{"compound": "Mo1 N2 Nb1", "space_group": "No. 187", "method": "PET-MAD-S 1.6 (machine-learned potential)", "bulk modulus [GPa]": 264}
{"compound": "wurtzite CuCl", "space_group": "P63mc", "system": "+1.5% biaxial strain in the (0001) plane", "method": "GGA-PBEsol", "remark": "without LO-TO splitting", "top optical phonon [cm⁻¹]": 265, "measured": "unstrained CuCl (F-43m): highest zone-centre phonon 166 cm⁻¹ (4.2 K, inelastic neutron scattering)"}
{"compound": "Ba1 Co1 O5 Y2", "space_group": "No. 71", "method": "GGA-PBEsol", "density [g/cm³]": 6.319, "mean distance to the nearest neighbour [Å]": 2.195, "lattice constant a [Å]": 3.669, "lattice constant b [Å]": 5.714, "lattice constant c [Å]": 11.38, "mean distance from the Co site to its 2 nearest neighbours [Å]": 1.834}
{"compound": "S2 Se2 V1 W1", "system": "2D slab", "method": "GGA-PBEsol", "remark": "doubtful: the average over energy may be far from the value at the Fermi level itself, and can even change the other way", "density of states within about 0.2 eV of the Fermi level [states/eV per atom]": 0.464}